Calculated properties

At the DFT (PBE) level, PbSiCSn in R3m (at 3 GPa) shows an average volume per atom of 20.2 Å³/atom. According to PBE+D3(BJ), ordered TiS1.5Te0.5 in P3m1 has an average volume per atom of 20.0 Å³/atom. As measured, TeO2 (P212121) has a volume of 15.23 Å³/atom (diffraction). According to SevenNet-l3i5 (machine-learned potential), gamma-tellurium(IV) oxide has an average volume per atom of 16.8 Å³/atom. According to rev-vdW-DF2, Ga2NCl in Pmn21 has an average volume per atom of 17.8 Å³/atom. According to DFT (PBEsol), Pb2HfTiO6 in P4mm has an average volume per atom of 13.2 Å³/atom. At the MACE-MPA-0 (machine-learned potential) level, Hf3Mo2WC3N3 in P31m ((0001) in-plane biaxial strain of -2%) shows an average volume per atom of 11.0 Å³/atom. According to PET-OMAD-S+D3(BJ) (machine-learned potential), Ga2B3P5 in Imm2 (+2.4% uniaxial strain along [001]) has an average volume per atom of 14.3 Å³/atom. According to DFT (PBE), C15 YFe2 ((111) in-plane biaxial strain of -1.5%) has an average volume per atom of 15.8 Å³/atom. According to GFN1-xTB (tight binding), Ti3SnO8 in C2/m ((001) in-plane biaxial strain of +1.2%) has an average volume per atom of 9.3 Å³/atom. According to SevenNet-l3i5+D3(BJ) (machine-learned potential), ordered Hf0.25Ti0.75O2 in Cm ((010) in-plane biaxial strain of -1.2%) has an average volume per atom of 12.5 Å³/atom. When unstrained NiGe (Pnma) is measured, the volume is 13.40 Å³/atom (diffraction). According to DFT (PBE), orthorhombic nickel monogermanide in Pnma ((010) in-plane biaxial strain of -0.8%) has an average volume per atom of 13.6 Å³/atom. According to SevenNet-l3i5 (machine-learned potential), MnCoNiPb in F-43m has an average volume per atom of 14.3 Å³/atom.